Calculated properties

crystal  space group  system  functional  remark  result  experimental value
ZnIn2Se4  I-4  -  DFT (r2SCAN)  -  crystallographic density Dx 5.28 g/cm^3; decomposition energy (negative if stable) -20 meV per atom; cohesive energy per atom 3.10 eV atom⁻¹  density 5.44 g/cm³ (defect chalcopyrite)
Al4Au3Th2Si2  Cmmm, #65  -  DFT (r2SCAN)  -  formation enthalpy -0.73 eV atom⁻¹  -
WNb3  Fm-3m, #225  -  DFT (r2SCAN)  -  intrinsic resistivity at 300 K 11.2 μΩ·cm  -
SrAl9ZrO18B  P6_3, #173  -  DFT (r2SCAN)  -  magnetic moment 0.00 Bohr magnetons per atom  -
LiV3O8  P21/m  (10-2) surface  DFT (r2SCAN)  perhaps lowered by a distortion  γ_surf 0.40 J/m2  -
Al3RhSc4  Im-3m, #229  -  DFT (r2SCAN)  -  shear elastic modulus 56 GPa; modulus of elasticity in tension 141 GPa  -
CuNi3O6  R3  -  DFT (r2SCAN)  -  maximum on-site magnetic moment 1.33 μB; magnetization 0.13 T; Fermi-level spin polarization magnitude 100 %; E(lowest non-FM order) − E(FM) -24 meV per magnetic atom  -
AlPt2Pa(10-13) surface  P6_3/mmc, #194  -  DFT (r2SCAN)  -  work function φ 3.73 eV  -
Ni4DyP2  P4_2/mnm, #136  -  DFT (r2SCAN)  -  K0 185 GPa  -
InPd2Y  P6_3/mmc, #194  -  DFT (r2SCAN)  -  magnetic moment 0.00 Bohr magnetons per atom  -
Mo2Sc  Fd-3m, #227  -  DFT (r2SCAN)  -  crystallographic density Dx 7.24 g/cm^3; decomposition energy (negative if stable) 20 meV per atom; cohesive energy per atom 5.06 eV atom⁻¹; N(EF) 1.01 per eV per atom  -
Cu6GdNaO8  Pm-3, #200  -  r2SCAN+U  -  thermal-conductivity-weighted median phonon mean free path Λ50 at room temperature (Boltzmann transport, r2SCAN with Hubbard U) 45.2 nm; four-phonon scattering fraction for heat-carrying modes at room temperature from the Boltzmann transport equation with r2SCAN+U 4.4 %  -
Zn2SrGe2  I4/mmm, #139  -  DFT (r2SCAN)  -  volume per atom 20.3 A^3/atom  -
Ti2CN(1 1 0) surface  P4/mmm, #123  -  DFT (r2SCAN)  -  work function φ 3.47 eV  -
orpiment (diarsenic trisulfide)  -  -  r2SCAN+rVV10  -  volume per atom 23.6 A^3/atom  volume 23.14 Å³/atom (diffraction)
urea (carbamide)  -  -  hybrid DFT (HSE06)  -  theoretical Eg 6.65 eV  optical gap 6.18 eV (optical data)
Ga4SnSb2Te  I-42m  -  HSE06+D3  -  magnetic moment 0.00 Bohr magnetons per atom  -
Ti2PbCaO6  P4/mmm, #123  -  hybrid DFT (HSE06)  -  magnetic moment 0.00 Bohr magnetons per atom  -
FeMnSi2  P2_1, #4  -  DFT (r2SCAN)  -  volume per atom 11.3 A^3/atom  -
zinc-blende BePo  F-43m  -  AMSET without the carriers' screening of phonons (r2SCAN's bands fitted to HSE06's, with spin-orbit coupling)  -  Fröhlich scattering fraction for holes in the impurity-free crystal at 600 K 78 %; AMSET peak σS² along the most favorable axis divided by σS² along the least favorable axis at equal p-type doping and 600 K 1.0; p-type PF_max (AMSET, best axis, 600 K) 25.4 μW/(cm K²); p-type conductivity at p = 10¹⁹ cm⁻³ and 600 K (AMSET) 197 S/cm; AMSET-calculated mobility at 600 K for a hole concentration of 10¹⁹ cm⁻³ 123 cm²/Vs  -
GeS2  P42/nmc  -  hybrid DFT (HSE06)  -  theoretical Eg 2.27 eV  GeS2 (amorphous): optical gap 3.07 eV (298 K, Tauc gap)
NiFe2Ti3P6O24  R3, #146  -  r2SCAN+U  -  volume per atom 12.1 A^3/atom  -
MoTiN2  Pmmn, #59  -  time-dependent LDA  -  position of the main maximum of −Im(1/ε) in TD-DFT 26.9 eV  -
Sc3AsTe2  R-3m, #166  -  DFT (LDA)  -  spin-fluctuation contribution μs to the electron-electron repulsion 0.23  -